Simulation summary

At the r2SCAN level, cubic Au₂S [Pn-3m, #224] shows a Voigt–Reuss–Hill shear modulus of 3.85 GPa, a VRH Young's modulus of 11.36 GPa, an elastic stiffness constant C11 of 81.77 GPa, an elastic stiffness constant C12 of 77.66 GPa and an elastic stiffness constant C44 of 5.85 GPa. According to PBEsol, cubic LiIn [Pm-3m, #221] (remark: doubtful) has a ρ(300 K) of 11 μΩ·cm. According to r2SCAN, Mo2RuCu [P4mm] has a crystal density of 10.43 g/cm3, a mean distance to the closest neighbouring atom of 2.626 Å, a lattice parameter a of 3.181 Å, a c-axis lattice parameter of 5.612 Å and an average Mo-site bond length (14 nearest neighbors) of 2.839 Å. At the PET-MAD-S 1.6 (machine-learned potential) level, tetragonal B₂NP [P-4m2, #115] (under uniaxial strain of +4.5% in the [001] direction) shows a ΔE vs. the undeformed cell of 21.86 meV atom⁻¹ and a longitudinal stress in uniaxial tension (+) or compression (−) of 18.17 GPa. According to GW (G0W0 from PBE), c-BP has a theoretical bandgap energy of 1.9 eV. In experiments on BP (F-43m), the band gap is 2.0 eV (300 K). At the GFN1-xTB (tight binding) level, Ni3Si [Pm-3m] (at 1.5 GPa) shows a mean atomic volume of 12 Å³ per atom. According to PET-OMat-S (machine-learned potential), ZB InP (uniaxially strained by -2.25% along [001], zero transverse strain) has a ΔE vs. the undeformed cell of 3.441 meV atom⁻¹ and a longitudinal stress in uniaxial tension (+) or compression (−) of -1.900 GPa. At the MACE-MPA-0 (machine-learned potential) level, Pd [Fm-3m] shows a Voigt–Reuss–Hill shear modulus of 46.28 GPa, a VRH Young's modulus of 125.1 GPa, an elastic stiffness constant C11 of 170.7 GPa, an elastic stiffness constant C12 of 125.5 GPa, an elastic stiffness constant C44 of 74.48 GPa and a Poisson's ratio (Hill) of 0.352. As measured, it has a shear modulus of 46 GPa, a Young's modulus of 123 GPa (fcc), a C11 of 221 GPa (fcc, single crystal), a C12 of 176.04 GPa (fcc, single crystal, 300 K, adiabatic), a C44 of 71.6 GPa (fcc) and a Poisson's ratio of 0.39 (296 K, annealed). At the r2SCAN level, YP6 [Pm-3m] (remark: doubtful) shows a density of states N(E) averaged over approximately EF ± 0.2 eV of 0.702 states/eV per atom. At the r2SCAN+SOC level, tetragonal NbAlC [P4/nmm, #129] shows a mean atomic volume of 13 Å³ per atom. According to PBEsol, α-MoB₂ has a mean atomic volume of 9 Å³ per atom. Experiment gives it a volume of 8.14 Å³/atom (diffraction). At the PBEsol on HSE06 bands + SOC level, rhombohedral B₂AsSb [R3m, #160] (under uniaxial strain of +3% in the [0001] direction) shows an electron mobility (directional average, 300 K) of 462.1 cm²/Vs, an electron mobility along the stress direction at 300 K of 598.4 cm²/Vs, a mean transverse electron mobility (⊥ to the loading axis, 300 K) of 394.0 cm²/Vs, a directionally averaged hole mobility at 300 K of 3272 cm²/Vs, a μp (∥ stress, 300 K) of 1151 cm²/Vs and an average μh normal to the stress axis at 300 K of 4333 cm²/Vs. According to PET-OMAD-S (machine-learned potential), LaAgSb2 [P4/nmm] (at 2 GPa) has an elastic stiffness constant C44 of 29.55 GPa, a Poisson's ratio (Hill) of 0.307, an aggregate compressional wave velocity VP of 3.726 km s⁻¹, a polycrystalline shear wave velocity of 1.967 km s⁻¹ and a Debye temperature derived from elastic moduli of 224.6 K. In the lab, LaAgSb2 (layered tetragonal Sb-square-net structure, P4/nmm) at ambient pressure shows a Debye temperature of 260 K (single crystal, calorimetric, relaxation calorimetry). At the PBE level, cubic ordered SnTe₀.₇₅Se₀.₂₅ [Pm-3m, #221] (remark: doubtful: the cell and its end members may not have kept one structure) shows an enthalpy of mixing ΔH_mix from the Fm-3m end members SnTe and SnSe of 20.43 meV atom⁻¹. According to PBEsol, tetragonal Mo₂RhPt [P4mm, #99] has a mean atomic volume of 15 Å³ per atom. At the PET-OMAD-S (machine-learned potential) level, cubic ordered Zr₀.₇₅Hf₀.₂₅ [Pm-3m, #221] shows a ΔEf of 0.0 eV/atom. At the PBEsol level, cubic ordered Cs₀.₇₅Na₀.₂₅I [Pm-3m, #221] shows a mean atomic volume of 52 Å³ per atom. At the PBEsol level, trigonal TiTa₂C₃ [P-3m1, #164] shows a theoretical bandgap energy of 0.0 eV. According to PET-OMAD-S (machine-learned potential), cubic YPd₂Sn [Fm-3m, #225] has an aggregate compressional wave velocity VP of 4.031 km s⁻¹, a polycrystalline shear wave velocity of 1.704 km s⁻¹ and a Debye temperature derived from elastic moduli of 216.1 K. Experimentally, YPd2Sn (Fm-3m) has a Debye temperature of 210 K (cubic L21 Heusler, ceramic, calorimetric, relaxation calorimetry). According to rigid-ion Morse (force field), rhombohedral Mg₂SiGeO₆ [R3, #146] has a bulk modulus B0 of 194 GPa. At the GW (G0W0 from LDA) level, rock-salt CaO [Fm-3m, #225] shows a theoretical minimum direct band gap of 6.562 eV. Experimentally, CaO (Fm-3m) has a smallest direct gap of 6.88 eV (NaCl structure, 2 K, at X). At the PBEsol level, tetragonal Mo₂RhAl₅ [P4/mmm, #123] shows a ρ(300 K) of 67 μΩ·cm. At the revTPSS level, trigonal CaZn₂P₂ [P-3m1, #164] shows an effective mass of electrons of 0.32 m₀. At the r2SCAN level, tetragonal TaNbN [P4/nmm, #129] shows a ρ(300 K) of 24 μΩ·cm.